We ran r2SCAN+rVV10 on α-Cu2P2O7 (space group C2/c) and found that its volume is 11.0 Å³/atom. As measured, it has a volume of 10.97 Å³/atom (diffraction).
We ran r2SCAN+U on VAlFe2O6 (space group P1) and found that its calculated VBM–CBM gap is 1.08 eV.
We ran r2SCAN+rVV10 on Bi3Y3Ca2 (space group P63/mcm) (remark: the magnetic order is undecided) and found that its site magnetic moment (max.) is 0.18 μB, its μ0M is 0.08 T, its magnitude of the spin polarisation of the Fermi-level density of states is 26 % and its magnetic energy difference ΔE = E_other − EFM (lowest-energy other order) is 1.1 meV per magnetic atom.
When Ti4MnNi3Pb2Sb2 (space group Cmm2) is calculated with PBEsol, the calculated VBM–CBM gap is 0.00 eV.
We ran r2SCAN+rVV10 on BiSi2O4 (space group C2) and found that its volume is 16.4 Å³/atom.
We ran r2SCAN+rVV10 on In3AsS6 (space group C2/c) and found that its magnetization M is 0.00 Bohr magnetons per atom.
When MgZrB2O6 (space group R-3) is calculated with AFQMC on cohesion (with the RPA's size correction), the AFQMC cohesive energy is 6.72 eV/atom and the relative correlation contribution to the cohesive energy is 28 %.
When a Fe6SiB(110) slab (space group P21/m) is calculated with r2SCAN, the vacuum work function is 4.65 eV.
We ran AFQMC on the volume (with the RPA's size correction and r2SCAN's curve) on LuZrO3F (space group P21) and found that its AFQMC equilibrium volume is 12.11 Å³/atom.
We ran r2SCAN on zinc-blende AlP (space group F-43m) and found that its magnetization M is 0.00 Bohr magnetons per atom.
We ran r2SCAN on Fe6Pd (space group C2/m) and found that its formation energy is -0.03 eV/atom.
When Sn2BeN2 (space group Pm) is calculated with r2SCAN+rVV10, the volume is 14.2 Å³/atom.
We ran r2SCAN+U on MnScTiO5 (space group P212121) and found that its calculated smallest direct band-gap energy Eg,dir is 2.46 eV.
When Ta3Te (space group P21/m) is calculated with r2SCAN, the formation energy is -0.14 eV/atom.
When VNb5S8 (space group Pmna) is calculated with r2SCAN, the magnetization M is 0.00 Bohr magnetons per atom.
When Cr3CoB2 (space group Fmm2) (no spin) is calculated with r2SCAN, the shear modulus of elasticity is 198 GPa and the Young's modulus is 492 GPa.
When hematite (Fe2O3) (transition: Néel) is calculated with r2SCAN+U linear response, the molecular-field Néel point from a linear-response calculation is 1022 K, the θCW (linear response) is -911 K, the linear-response magnon bandwidth W is 115 meV and the linear-response magnon speed is 34.9 km/s. Measurements on it find a Curie-Weiss temperature of -2000 K (hematite).
We ran r2SCAN+rVV10 on Ga3Te2 (space group P63/mmc) and found that its formation energy is -0.11 eV/atom.
When CoFe3Li4As4 (space group Pban) is calculated with r2SCAN, the mass density is 4.96 g/cm^3, the signed distance to the hull of all other phases (positive above) is 19 meV per atom, the cohesive energy of the solid is 3.52 eV/atom and the electronic DOS g(EF) is 0.19 per eV per atom.
We ran r2SCAN on RuLu2O6 (space group P212121) and found that its magnetization M is 0.22 Bohr magnetons per atom.
We ran r2SCAN on Sc2SeS (space group R3m) and found that its calculated VBM–CBM gap is 0.00 eV.
When MoVS4F (space group P-1) is calculated with r2SCAN+rVV10, the volume is 17.3 Å³/atom.
We ran r2SCAN on Os3O6H (space group Pmn21) and found that its site magnetic moment (max.) is 0.42 μB, its μ0M is 0.00 T, its magnitude of the spin polarisation of the Fermi-level density of states is 0.00 % and its magnetic energy difference ΔE = E_other − EFM (lowest-energy other order) is -9 meV per magnetic atom.
When W3Sr (space group P-3m1) is calculated with r2SCAN (remark: the magnetic order is undecided), the magnetization M is 0.00 Bohr magnetons per atom.
We ran r2SCAN+U on Au2Co2O5 (space group P-1) and found that its volume is 12.1 Å³/atom.
When PdGd4O7 (space group C2/m) is calculated with r2SCAN, the shear modulus of elasticity is 57 GPa and the Young's modulus is 151 GPa.
We ran r2SCAN on MnY3C4 (space group Immm) and found that its shear modulus of elasticity is 89 GPa and its Young's modulus is 212 GPa.
We ran r2SCAN on Ba2NaBrO6 (space group Fm-3m) and found that its mass density is 5.73 g/cm^3, its signed distance to the hull of all other phases (positive above) is 61 meV per atom and its cohesive energy of the solid is 3.91 eV/atom.
We ran HSE06 on La5P3Te (space group Cm) and found that its volume is 31.5 Å³/atom.
When Li2B3O4N (space group Pm) is calculated with r2SCAN, the formation energy is -2.24 eV/atom.
We ran r2SCAN+rVV10 on Bi2GeS5 (space group C2/c) and found that its mass density is 5.34 g/cm^3, its signed distance to the hull of all other phases (positive above) is 53 meV per atom and its cohesive energy of the solid is 3.45 eV/atom.
When Y2SrO4 (space group P-6) is calculated with r2SCAN, the shear modulus of elasticity is 64 GPa and the Young's modulus is 162 GPa. Measurements on Y2SrO4 (CaFe2O4 type, orthorhombic, Pnma) find a Young's modulus of 162 GPa (ceramic, 298 K, about 99% dense, ultrasonic pulse-echo). Measurements on Y2SrO4 (Pnma) find a shear modulus of 64 GPa (polycrystal, 99% dense, ultrasonic pulse-echo).